Calculated properties

Within PET-OMat-S (machine-learned potential), a neutral N interstitial in rock-salt TiN (Fm-3m) (32-atom cell, N-rich) is found to have a defect formation energy of 4.52 eV.

Within GGA-PBE, a two-dimensional structure of Sc2Sb2Se3STe2 (remark: doubtful) is found to have an ionization potential of 6.01 eV.

Zn incorporated on the Ga sublattice (ZnGa) (next to 2 As and 2 P) in Al2Ga2As3P (Pm, #6) (site fraction 1/8) was studied in GGA-PBEsol, where its substitution energy equals 0.78 eV.

Within DFT-LDA, the (11-20) surface of Pb2SnSSe2 (P3m1) (8.6 Å film) is found to have an ionization potential of 4.85 eV.

BiSnSbTe4 (R3m, #160) was studied in HSEsol (remark: doubtful: the step to a band edge, which was taken from another method's bands, may not hold here), where its calculated smallest direct gap equals 0.442 eV.

Within MACE-MPA-0 (machine-learned potential), the (111) facet of iron (Fe) (Fm-3m, #225) (9.8 Å slab) is found to have a surface energy of 2.39 J/m². When Fe (bcc, Im-3m) is measured, the mean surface energy is 2.1 J/m².

SiSn (P3m1) was studied in GGA-PBE, where its density of states within about 0.2 eV of the Fermi level equals 0.165 states/eV per atom.

the Zr2N (001) surface (P4_2/mnm, #136) (4.9 Å slab) was studied in r²SCAN, where its density of states within about 0.2 eV of the Fermi level equals 0.905 states/eV per atom.

Within r²SCAN, neutral antisite K on the Mg sublattice (KMg) in MgK6O4 (P6_3mc, #186) (simulation box of 44 atoms) is found to have a mean outward shift of the defect site's first shell of neighbours of 0.386 Å and a largest shift of a host atom of 0.386 Å.

Ti2PbSrO6 (Fm-3m, #225) was studied in GGA-PBE (remark: doubtful), where its hole mass (harmonic mean over directions) equals 1.423 m_e.

Within HSE, the (11-20) surface of MgGeN2 (P3m1) (8.0 Å film) is found to have a calculated smallest direct gap of 1.968 eV. In the lab, MgGeN2 (Pna21) shows a band gap of 4.28 eV (film, optical transmittance).

Within PET-OMat-S (machine-learned potential), VNbO4 (Cmmm, #65) is found to have a volume of 11.6 Å³ per atom.

the K4OI2 (100) surface (I4/mmm, #139) (13.4 Å slab) was studied in MACE-MPA-0 (machine-learned potential), where its surface energy equals 0.18 J/m².

cubic strontium disilicide was studied in r²SCAN, where its lattice constant a equals 6.539 Å, its density equals 3.416 g/cm³, its mean distance to the nearest neighbour equals 2.682 Å and its shortest distance between two atoms equals 2.390 Å. In experiments on it, a = 6.535 Å (diffraction) and the density is 3.35 g/cm³ (cubic).

Within PBE+D3(BJ), In2SbBi (P4mm) is found to have a volume of 28.5 Å³ per atom.

Within GGA-PBE, a neutral H interstitial in CaV2O6 (C2/m) (27-atom cell, from the pure elements) (remark: doubtful: it includes the strain energy of another functional's geometry) is found to have a defect formation energy of -0.05 eV.